First-principles data

1. C2H2N2S [No. 62], P = 4 GPa: r2SCAN+D3(BJ) volume 11.2 A^3/atom
2. Cs4AuH3 [No. 25]: DFT-PBEsol volume 35.1 A^3/atom
3. Nb2VSiGe5 [No. 5]: DFT-r2SCAN volume 15.4 A^3/atom
4. Y3ScO6 [R-3], at 16 GPa: DFT-PBEsol volume 12.7 A^3/atom
5. CaAu2Sn7 [No. 139]: DFT-HSE06 volume 26.3 A^3/atom
6. Rb2Cd2SbBi [No. 99]: DFT-r2SCAN volume 35.4 A^3/atom
7. CaCuTe2 [No. 123]: MACE-MPA-0 (machine-learned potential) volume 27.6 A^3/atom
8. Ag2AsOF5 [No. 44], +1% biaxial strain parallel to (001): DFT-HSE06 volume 18.1 A^3/atom
9. B2 MnRh: PET-OMat-S (machine-learned potential) volume 13.9 A^3/atom; vs experiment: volume = 14.10 Å³/atom (diffraction)
10. Mo3Rh [No. 223], -0.75% biaxial strain parallel to (110): DFT-r2SCAN volume 15.1 A^3/atom
11. CaAuCd3 [No. 107]: MACE-MPA-0 (machine-learned potential) volume 25.1 A^3/atom
12. Zr2CoNiSb2 [No. 115]: vdW-DF3-opt2 volume 18.7 A^3/atom